{"formula": "Sn2Ni", "sg": "Fm-3m, #225", "xc": "r2SCAN-L", "calculated E_gap [eV]": 0.00}
{"formula": "Au3Cu", "sg": "Pm-3m", "case": "+2% biaxial strain in the (110) plane", "xc": "LDA", "calculated E_gap [eV]": 0.00, "expt.": "unstrained Au3Cu (ordered L1_2, Pm-3m): band gap 0 eV (metallic, no gap)"}
{"formula": "AgCaBaNaBr6", "sg": "R3, #146", "xc": "r2SCAN+D3(BJ)-ATM", "remark": "doubtful: it includes the strain energy of another functional's geometry", "ΔH_f [eV atom⁻¹]": -2.03}
{"formula": "Bi2Au2CaBa", "sg": "P-3m1, #164", "xc": "BLYP", "calculated E_gap [eV]": 0.00}
{"formula": "Co4MoTi5", "sg": "P4/mmm, #123", "case": "ε_biax = +1.5% in the (110) plane, all other strains zero", "xc": "EAM (force field)", "lowest Γ-point phonon frequency excluding acoustic modes (imaginary reported as negative) [cm⁻¹]": 69.90}
{"formula": "Ge2Sn4Se5Te", "sg": "P3m1, #156", "case": "ε_biax = -1.5% in the (11-20) plane, all other strains zero", "xc": "HSE12", "calculated E_gap [eV]": 0.41}
{"formula": "ScInZnSe3", "sg": "Cmcm", "xc": "PET-OMAD-S (machine-learned potential)", "average volume per atom [A^3/atom]": 23.5}
{"formula": "MgLaAg2Hg2", "sg": "P-3m1", "xc": "HISS", "lowest Γ-point phonon frequency excluding acoustic modes (imaginary reported as negative) [cm⁻¹]": 33.81}
{"formula": "YKFr2Cl6", "sg": "Fm-3m, #225", "xc": "LDA+SOC", "lowest Γ-point phonon frequency excluding acoustic modes (imaginary reported as negative) [cm⁻¹]": -41.22}
{"formula": "tellurium dioxide", "sg": "Fdd2, #43", "case": "ε_biax = +3% in the (001) plane, all other strains zero", "xc": "PBE0", "calculated E_gap [eV]": 4.93, "expt.": "unstrained TeO2 (P43212): band gap 3.69 eV (powder, 295 K, diffuse reflectance)"}
{"formula": "Ga2InBaGe", "sg": "Imm2, #44", "xc": "SevenNet-l3i5 (machine-learned potential)", "lowest Γ-point phonon frequency excluding acoustic modes (imaginary reported as negative) [cm⁻¹]": 23.63}
{"formula": "Pb2ZnO2Br2", "sg": "C2/m", "xc": "LDA", "remark": "without LO-TO splitting", "ω_max(Γ) [cm⁻¹]": 565}
{"formula": "lithium peroxide", "sg": "P-62m, #189", "case": "under uniaxial strain of +3% in the [1-100] direction, other dimensions fixed", "xc": "HSE06+BSE", "binding energy of the lowest Q = 0 exciton [eV]": 3.285}
{"formula": "Ga2AlLaO6", "sg": "R-3, #148", "xc": "TM", "average volume per atom [A^3/atom]": 12.5}
{"formula": "Au2LaSi2", "sg": "I4/mmm, #139", "xc": "MS0", "DOS within ~0.2 eV of E_F [states/eV per atom]": 0.258}
{"formula": "wurtzite ZnTe", "sg": "P63mc", "case": "+1.2% shear strain between [11-20] and [0001]", "xc": "r²SCAN", "strain energy [meV per atom]": 0.268, "shearing stress [GPa]": 0.251}
{"formula": "TaTiMo2P4", "sg": "Pmm2", "xc": "PET-OMAD-S (machine-learned potential)", "average volume per atom [A^3/atom]": 14.6}
{"formula": "InSc3N4", "sg": "Cmmm, #65", "case": "ε_biax = +4.5% in the (001) plane, all other strains zero", "xc": "PET-MAD-S 1.6 (machine-learned potential)", "strain energy [meV per atom]": 64.81, "mean in-plane normal stress in the tension-positive convention [GPa]": 18.25}
{"formula": "Mg2K3F7", "sg": "I4/mmm, #139", "xc": "r²SCAN", "density [g/cc]": 2.989, "average nearest-neighbor distance [Å]": 2.163, "a-axis length [Å]": 3.971, "lattice parameter c [Å]": 21.06, "mean distance d_avg of the 6 nearest atoms from the Mg site [Å]": 1.989}
{"formula": "Ga5AlSb4As2", "sg": "P3m1", "xc": "MACE-MPA-0 (machine-learned potential)", "lowest Γ-point phonon frequency excluding acoustic modes (imaginary reported as negative) [cm⁻¹]": 18.43}
{"formula": "NiRhP", "sg": "F-43m, #216", "xc": "SOGGA", "lowest Γ-point phonon frequency excluding acoustic modes (imaginary reported as negative) [cm⁻¹]": 250.8}
{"formula": "AlGaIr2", "sg": "P4/mmm, #123", "xc": "SG4", "remark": "without LO-TO splitting", "ω_max(Γ) [cm⁻¹]": 375}
{"formula": "CuIrZr", "sg": "Cmcm, #63", "case": "at 15 GPa", "xc": "r²SCAN", "lowest Γ-point phonon frequency excluding acoustic modes (imaginary reported as negative) [cm⁻¹]": 98.06}
{"formula": "BiLu2SbO8", "sg": "C2, #5", "xc": "HSE", "density [g/cc]": 9.057, "average nearest-neighbor distance [Å]": 2.022, "a-axis length [Å]": 7.006, "lattice constant b [Å]": 10.92, "lattice parameter c [Å]": 5.092, "lattice angle β of the conventional cell [deg]": 130.5}